First-principles data

Experiment gives YTaO4 (P2/c) an optical gap of 5.1 eV (at an unstated temperature, from absorption and luminescence, on a powder). M'-yttrium orthotantalate in P2/c was studied in DFT (LDA), where its computed widest gap in the density of states around EF equals 3.914 eV and its computed HOMO-LUMO gap equals 3.914 eV.

Within DFT-r2SCAN, the (10-10) surface of Ti6Pb2O in P-3m1 (15.4 Å film) is found to have a surface energy per unit area of 1.33 J/m2.

A (100) surface slab of intermetallic PdAu₄Ag₃ (t_film ≈ 10 Å, surface ∥ parent {110}_tet, Li replacing the outermost Ag) was studied in HISS, where its computed Eg equals 0.00 eV.

the monoclinic Bi₂InS₄I(010) surface in C2/m (5.9 Å thick) was studied in DFT-HSE06, where its mean NN distance equals 2.604 Å, its distance between the top and bottom atomic planes of the slab equals 4.271 Å and its shortest interatomic distance d_min equals 2.307 Å.

A neutral As-on-P antisite in In3GaP2As2 in Fmm2 (32-atom cell) was studied in DFT-HSE06, where its computed widest gap in the density of states around EF equals 0.989 eV and its computed HOMO-LUMO gap equals 0.989 eV.

Zr(Hf) in rhombohedral intermetallic Sc₃HfPd₄ in R3̄m (site fraction 1/4) was studied in DFT-PBEsol, where its energy of substitution equals 0.08 eV.

Within rVV10, Pb(Bi) in triclinic BiTeSe₄ in P1̄ (site fraction 1/6) is found to have a D(E) averaged from about 0.4 eV below to about 0.4 eV above EF of 0.567 states/eV per atom.

the tetragonal KLi₂SbSe₄(100) surface in I4̄2m (10.5 Å thick) was studied in mBEEF, where its CBM depth below vacuum equals 4.25 eV.

the monoclinic intermetallic NbMoAl₆(010) surface in C2/m (7.7 Å thick) was studied in DFT-PBEsol, where its surface energy per unit area equals 1.99 J/m2.

In experiments on V3S4 (P63/m), the volume is 16.91 Å³/atom (170 K, diffraction). Within DFT-PBEsol, V3S4 in P63/m is found to have a V/N of 15.9 Å3/atom.

Within DFT-PBEsol, Fe(Ni) in tetragonal intermetallic Ru₃NiAl₄ in I4/mmm (site fraction 1/4) is found to have a D(E) averaged from about 0.4 eV below to about 0.4 eV above EF of 0.557 states/eV per atom, a near-EF spin polarization of -14.91 %, a net μ_spin per cell of 1.555 μB and a largest local magnetic moment (spin contribution) of 1.316 μB.

Hᵢ (q = 0) in rhombohedral lanthanum iron aluminum oxide La₂FeAlO₆ in R3̄ (40-site supercell) was studied in DFT-r2SCAN (remark: not the ground state), where its net μ_spin per cell equals 19 μB and its largest local magnetic moment (spin contribution) equals 3.988 μB.

Within DFT-PBEsol, a neutral Si vacancy in Fe3Si in P4/mmm (32-atom cell) is found to have an average outward displacement of the defect's nearest neighbors of -0.021 Å and a maximum host-atom displacement of 0.038 Å.

RbMnO4 in Pnma was studied in optPBE-vdW, where its computed min. direct gap equals 2.282 eV.

the orthorhombic platinum telluride PtTe₅(100) surface in Cmmm (4.1 Å thick) was studied in DFT-PBEsol, where its surface energy per unit area equals 0.44 J/m2.

Within DFT-r2SCAN, monoclinic Y₄Au₄Si₃Ge in Cm is found to have a V/N of 20.7 Å3/atom.